Simulation summary

compound; symmetry; case; measured; method; remark; result
orthorhombic SrCuO2; -; biaxial ε∥ = -1%, (010) plane; "SrCuO2 (orthorhombic zigzag-chain, Cmcm): a = 3.577, b = 16.342, c = 3.918 Å (single crystal, Cmcm setting, on the paper's own axes); unstrained SrCuO2 (Cmcm): density = 5.32 g/cm³ (single crystal, X-ray density)"; DFT-r2SCAN; -; "unit-cell edge length a 3.561 Å; unit cell dimension b 16.23 Å; cell parameter along the c axis 3.892 Å; ρ 5.409 g/cc; mean nearest-neighbour distance 2.045 Å; distance from oxygen to the closest atom in its first coordination shell 1.891 Å"
ordered Sn0.25Si0.75; Imm2; -0.8% [001] uniaxial strain; -; DFT-HSE06; without LO-TO splitting; ω_max(Γ) 480 cm⁻¹